Calculated properties

* BeI8Li6 (Fm-3m): r2SCAN bulk modulus 19 GPa
* CoS6TiW2 (Pmmn): r2SCAN+rVV10 volume 16 Å³/atom
* F2Ni6O5 (R-3m): r2SCAN+U+rVV10 largest atomic moment 1.69 μB, magnetisation 0.00 T, lead of parallel spins over the best other order -93 meV per magnetic atom
* Al2FeGe (Amm2): r2SCAN largest atomic moment 1.43 μB, magnetisation 0.00 T, size of the spin polarisation at Fermi level 0.00 %, lead of parallel spins over the best other order -33 meV per magnetic atom
* V2MoO5 (P2/c): r2SCAN+U volume 11 Å³/atom
* Ba2Sc2Se5 (Pnma): r2SCAN volume 29 Å³/atom
* CCrTi3 (P-4m2): r2SCAN density 4.89 g/cm³, energy above competing phases 41 meV/atom, cohesive energy 5.44 eV/atom, states at Fermi level 0.51 per eV per atom
* AuCuGe (P63/mmc): r2SCAN calculated band gap 0.0 eV
* O13Ti8 (R-3): r2SCAN+U density 3.88 g/cm³, energy above competing phases 36 meV/atom
* Ge2N3Y (P6322): r2SCAN net magnetic moment 0.0 μB/atom
* As3Ba3Rh (Cmce): r2SCAN volume 32 Å³/atom
* ordered Ta0.25Nb0.75N (P-6): r2SCAN bulk modulus 308 GPa
* CaNdNi6 (R3m): r2SCAN volume 14 Å³/atom
* delta-AgO5V2: r2SCAN+U volume 12 Å³/atom
* CoGaMn2 (Imm2): r2SCAN bulk modulus 115 GPa
* AuCrSnTe5 (Cm): r2SCAN+rVV10 largest atomic moment 3.14 μB, magnetisation 0.00 T, lead of parallel spins over the best other order -36 meV per magnetic atom
* GeRuTeO7 (C2): r2SCAN+rVV10 volume 10 Å³/atom
* NbNi2Pd9 (P-3m1): r2SCAN largest atomic moment 1.25 μB, magnetisation 0.00 T, size of the spin polarisation at Fermi level 0.00 %, lead of parallel spins over the best other order -7 meV per magnetic atom
* Ga2LiMnNi4 (Pmmm): r2SCAN largest atomic moment 3.71 μB, magnetisation 0.59 T, size of the spin polarisation at Fermi level 13 %, lead of parallel spins over the best other order 10 meV per magnetic atom
* As2Pt (R-3m): r2SCAN+rVV10 formation energy -0.3 eV/atom; vs experiment: As2Pt (Pa-3): formation enthalpy -175.7 kJ/mol (powder, 298 K, torsion effusion decomposition pressures)
* N4SiSnZn2 (Pna21): r2SCAN+rVV10 energy above competing phases 34 meV/atom, cohesive energy 4.41 eV/atom
* Mn2O4W (Fd-3m): r2SCAN+U bulk modulus 159 GPa
* CuMnSbO4F2 (Pna21): r2SCAN+U bulk modulus 162 GPa
* BiLa3O6 (Cmc21): HSE06 calculated band gap 3.1 eV
* CdIn2P2Te (Imm2): r2SCAN+rVV10 volume 28 Å³/atom
* AuNi2 (P-1): r2SCAN (remark: the magnetic order is undecided) net magnetic moment 0.5 μB/atom
* Sr2NiO4 (I4/mmm): r2SCAN volume 13 Å³/atom
* Ag3GaI4 (P63/mmc): r2SCAN+rVV10 calculated least direct gap 1.91 eV
* LiMnOs3 (Pbcm): r2SCAN largest atomic moment 3.64 μB, magnetisation 0.00 T, size of the spin polarisation at Fermi level 0.00 %, lead of parallel spins over the best other order -138 meV per magnetic atom
* NH4CrCl3 (Cc): HSE06 calculated least direct gap 2.43 eV
* chalcopyrite As2GeZn (I-42d): derived from AFQMC on cohesion (with the RPA's size correction) correlation contribution to the cohesive energy 1.69 eV per atom
* B2GeSe5 (Cmc21): r2SCAN+rVV10 volume 20 Å³/atom